| formula | space group | case | lab value | functional | remark | magnetization M [μB/atom] |
|---|---|---|---|---|---|---|
| PbMnBr4 (lead manganese bromide) | P2/m | 2D form, 3 layers thick | - | HSE06+D3 | - | 0.83 |
| Rb2Ni3S4 (rubidium nickel sulfide) | Fmmm | (110) surface plane, 7.5-Å-thick slab | - | HISS | - | 0.15 |
| Co3Cu | - | (11-20) film, about 7 Å thick ({110} on the underlying cubic axes), with Pt for the outermost Cu | - | PBEsol | - | 1.30 |
| MnFeAl2 intermetallic | - | slab cut parallel to the (110) plane, around 8 Å in thickness | - | PBEsol | - | 0.91 |
| Rh4Co intermetallic | R-3m | (11-20) surface plane, 5.3-Å-thick slab | - | PBEsol | - | 0.53 |
| KReCl5F | I4mm | - | - | PBEsol | - | 0.25 |
| IrCo2Ni intermetallic | - | slab cut parallel to the (11-20) plane, approximately 8 Å thick, with Rh on the outermost Co sites | - | PBEsol | - | 0.93 |
| FeCo5 intermetallic | - | slab cut parallel to the (010) plane, approximately 10 Å thick, with Ni on the outermost Co sites | - | vdW-DF2 | - | 1.46 |
| La2MnGaO6 (lanthanum manganese gallium oxide) | R-3 | - | - | PBEsol+U | - | 0.40 |
| PrCoGe | P4/nmm | - | - | r2SCAN | - | 0.80 |
| HoPd2Si2 (holmium palladium silicide) | I4/mmm | - | - | HSE12 | - | 0.81 |
| MnNi2 intermetallic | I41/amd | (001) surface plane, 10.8-Å-thick slab | - | LDA | - | 1.41 |
| tetragonal Sr2CoMoO6 | - | - | - | HSE06 | - | 0.30 |
| SrRuO3 (SRO) | Imma | - | SrRuO3 (orthorhombic perovskite, Pnma): saturation moment per atom 0.32 μB (single crystal, magnetization) | r2SCAN | - | 0.40 |
| Ti3In2 intermetallic | R-3m | (10-11) surface plane, 3.9-Å-thick slab | - | PBEsol | - | 0.60 |
| LaTa2Fe3 intermetallic | P4/mmm | (110) surface plane, 8.6-Å-thick slab | - | r2SCAN | - | 0.62 |
| Sc2MnRh3 intermetallic | P-3m1 | (10-10) surface plane, 11.5-Å-thick slab | - | PBEsol | - | 0.74 |
| CrRh2 intermetallic | I41/amd | (001) surface plane, 22.6-Å-thick slab | - | r2SCAN | doubtful | 0.65 |
| Rh3NiGa2 | P-3m1 | (11-20) surface, 8.4 Å film | - | r2SCAN+rVV10 | - | 0.31 |
| GdCu2Ge2 (gadolinium copper germanide) | I4/mmm | (100) surface plane, 6.0-Å-thick slab | - | HSE03 | - | 1.52 |
| NdNiSb2 (neodymium nickel antimonide) | P4/nmm | - | - | PBEsol | - | 0.84 |
| PdNiF6 | R-3 | (10-10) surface, 7.1 Å film | - | HSE12 | - | 0.15 |
| CrPdAs (chromium palladium arsenide) | Pnma | (001) surface plane, 7.5-Å-thick slab | - | PBEsol | - | 1.03 |
| Ti3VPd8 intermetallic | C2/m | - | - | r2SCAN | - | 0.16 |
| TiCo2Se3 (titanium cobalt selenide) | P21/m | 2D form, 2 layers thick | - | HSE06 | - | 0.67 |
| HfNbMn2 intermetallic | Fm-3m | - | - | mBEEF | - | 0.07 |
| FeRhCu2 intermetallic | I-4m2 | - | - | HSEsol | - | 1.06 |
| MnSi2 (manganese disilicide) | - | slab cut parallel to the (001) plane, approximately 15 Å thick, with Au on the outermost Si sites | - | LDA | - | 0.35 |
| NaLi3Mn2Br4Cl4 | Pm | - | - | r2SCANh | - | 0.71 |
| MnAl | I41/amd | (101) surface, 6.6 Å film | - | AM05 | - | 1.47 |
| PrZnSbO | P4/nmm | - | - | HISS | - | 0.50 |
| UPt3 intermetallic | P63/mmc | - | - | r2SCAN | - | 0.47 |